DFT results

## HfPdNiAl [P63mc]
rSCAN results
mean atomic volume: 15 Å^3/atom

## Sr2HfNbSe6 [P4/mmm]
optB86b-vdW results
mean atomic volume: 27 Å^3/atom

## Ba₃SrFe₂Se₉ [P3m1], pressurized to 3 GPa
HSE12s results
remark: not the ground state
mean atomic volume: 28 Å^3/atom

## Cd₄Be₃S₆Se [R3m]
PET-MAD-S 1.6 (machine-learned potential) results
mean atomic volume: 21 Å^3/atom

## Ta₃NbSn₂O₁₂ [P1]
PBEsol results
mean atomic volume: 13 Å^3/atom

## NaRhS₂ [P3̄m1]
LC-ωPBE results
mean atomic volume: 17 Å^3/atom

## FeCoPt₂Ni₄ [P4̄m2]
PET-OMat-S (machine-learned potential) results
mean atomic volume: 12 Å^3/atom

## Pb₃Zn₂S₅ [R3m]
rev-vdW-DF2 results
mean atomic volume: 24 Å^3/atom

## Ag₇Zr₆F₃₁ [R3̄], +0.5% uniaxial strain parallel to [112̄0]
PET-OMat-S (machine-learned potential) results
mean atomic volume: 13 Å^3/atom
experimental value: unstrained Ag7Zr6F31 (R-3): volume 12.61 Å³/atom (diffraction)

## Fr2PdH4 [I4/mmm]
M06-SX results
mean atomic volume: 26 Å^3/atom

## ordered In₀.₇₅Ga₀.₂₅As [Amm2], biaxially strained by +1.5% in the (001) plane
PET-MAD-S 1.6 (machine-learned potential) results
mean atomic volume: 29 Å^3/atom

## Sr₂ZrIrO₆ [C2/m], pressurized to 6 GPa
SevenNet-l3i5 (machine-learned potential) results
mean atomic volume: 13 Å^3/atom